Computed values

Crystal; Symmetry; Case; experiment; Functional; Remark; Highest-frequency Γ mode without LO–TO splitting [cm⁻¹]
Ga3SnCN3; Pm; -; -; GGA-PBEsol; without LO-TO splitting; 729
TaNi₅; Cmmm; -; -; MACE-MPA-0 (machine-learned potential); without LO-TO splitting; 248
W₅Ta₄; C2/m; in the unit cell of W₅Mo₄; -; GGA-PBEsol; without LO-TO splitting; 229
FeAlGe; P4/nmm; -; -; GGA-PBEsol; without LO-TO splitting; 361
Ga₃AlP₂Sb₂; P3m1; -; -; PET-MAD-S 1.6 (machine-learned potential); without LO-TO splitting; 384
RaPbSe₂; R-3m; -; -; HSE; without LO-TO splitting; 140
SnHg₃S₄; P-43m; -; -; r²SCAN; without LO-TO splitting; 259
BaCuAlSi₂; I-4m2; -; -; DFT-LDA; without LO-TO splitting; 368
SrGeTeO₆; P312; -; -; r²SCAN; without LO-TO splitting; 715
InSbS3; Cmc21; +2.4% uniaxial strain along [010], other dimensions held; -; PET-OMat-S+D3(BJ) (machine-learned potential); without LO-TO splitting; 313
tetragonal PbTiO₃; P4mm; [001]–[100] shear strain: +1.5%; unstrained PbTiO3 (tetragonal perovskite, P4mm): highest zone-centre phonon 626.8 cm⁻¹ (ceramic, 300 K, unpolarised Raman); r²SCAN; without LO-TO splitting; 741
ScBiSe; I4/mmm; -; -; SOGGA11; without LO-TO splitting; 224
Mo₄Pt₃Ir; Cmm2; -; -; GGA-PBEsol; without LO-TO splitting; 242
dhcp Pd; -; uniaxial strain ∥ [11-20]: -1.6%; -; MEAM (force field); without LO-TO splitting; 193
YNbO₄; P2/c; -; YNbO4 (M fergusonite (monoclinic), C2/c): highest zone-centre phonon 832 cm⁻¹ (Raman-active modes only, Raman spectroscopy); r²SCAN; without LO-TO splitting; 805
KTlPb₂Br₆; R3; in the unit cell of KTlSn₂Br₆; -; r²SCAN; without LO-TO splitting; 148